BaMn2Sb2 [I4/mmm] by PBEsol (remark: not the ground state) -> net magnetization 1.39 μB/atom
AgIn2, (101) film, about 9 Å thick, with Au for the outermost In by LDA (remark: doubtful) -> DOS within ~0.2 eV of EF 0.408 states/eV per atom
TiNbCN [P4/mmm, no. 123], neutral point defect Va_C, 32-atom supercell by r2SCAN -> avg. 1NN radial relaxation around the defect (+ outward, − inward) 0.069 Å, largest host-atom relaxation distance 0.071 Å
Ga3Al2N5 [Cm, no. 8], point defect O_N (site 4 of 5), O doping level: 20% by PBE+D3 -> calculated maximum bandgap in the neighbourhood of the Fermi energy 1.333 eV, calculated occupied-unoccupied gap 0.000 eV; vs experiment: Al0.4Ga0.6N (alloy, wurtzite, P63mc): band gap = 4.22 eV (film, 295 K, optical transmission)
Cd4S3Te(11-20) surface [R-3m, no. 166], film thickness 7.8 Å by r2SCAN -> EA 4.62 eV
CdZnTe2(11-20) surface [R3m, no. 160], film thickness 9.0 Å by PET-MAD-S 1.6 (machine-learned potential) -> surface energy σ 0.28 J m-2
Co2Cu [C2/m, no. 12] by MACE-MPA-0 (machine-learned potential) -> Voigt–Reuss–Hill shear modulus 70.19 GPa, Hill-averaged Young's modulus 183.9 GPa, Poisson's ratio (Voigt–Reuss–Hill average) 0.310, vL (polycrystal) 5.356 km/s, vt (polycrystal) 2.810 km/s, ΘD (elastic) 417.0 K
SiGeO4 [Pnc2, no. 30] by PBEsol+D3(BJ) (remark: doubtful: it includes the strain energy of another functional's geometry) -> mixing energy relative to GeO2 and SiO2 in the Pbcn structure 20.39 meV/atom
Ag5CdSn2 [Pmm2, no. 25], point defect Mg_Cd, substituted fraction x = 1/4 by PBEsol -> DOS within ~0.4 eV of EF 0.264 states/eV per atom
hafnium(IV) silicate(100) surface [Pmn2_1, no. 31], film thickness 4.5 Å by PBEsol -> EA 3.48 eV
H4NBr [P-43m], (110) surface, 11.2 Å film by PBEsol -> IP 5.64 eV
copper(I) gallium oxide(100) surface [Pna2_1, no. 33], film thickness 10.7 Å by PBEsol -> EA 4.80 eV
α-quartz germanium(IV) oxide(0001) surface, film thickness 9.6 Å by PBE0@PBE -> EA 3.97 eV
Sn2Sb2Se5(010) surface [Cm, no. 8], film thickness 8.9 Å by PBE -> surface energy σ 0.18 J m-2
mercury(II) sulfate(100) surface [Pmn2_1, no. 31], film thickness 13.1 Å by LDA -> surface energy σ 0.48 J m-2
TiSiN2O [Cc, no. 9] by MACE-MPA-0+D3(BJ) (machine-learned potential) (remark: doubtful: it relaxed to a cell whose proportions differ from the given one's by over 8%) -> volume per atom 13.4 A^3/atom